Computed values

Q: What does r²SCAN+SOC give for Cd3HgO4 in Pm-3m?
A: The average volume per atom is 13.4 Å³ per atom.

Task: estimate the DFT (PBEsol) result for chalcopyrite AgAlS2 in I-42d, tetragonal.
Answer: frequency of the highest optical mode at Γ in the computed cell 434.8 cm^-1

Task: estimate the PET-OMat-S (machine-learned potential) result for CaSnO3 in Imma.
Answer: average volume per atom 13.0 Å³ per atom
In the lab, CaSnO3 (Pm-3m) shows a volume of 10.97 Å³/atom (diffraction).

Q: What does PET-OMAD-S (machine-learned potential) give for WTiN in P2/m, monoclinic?
A: The wavenumber of the lowest-lying optical phonon at the Brillouin zone centre (negative if imaginary) is 123.9 cm^-1.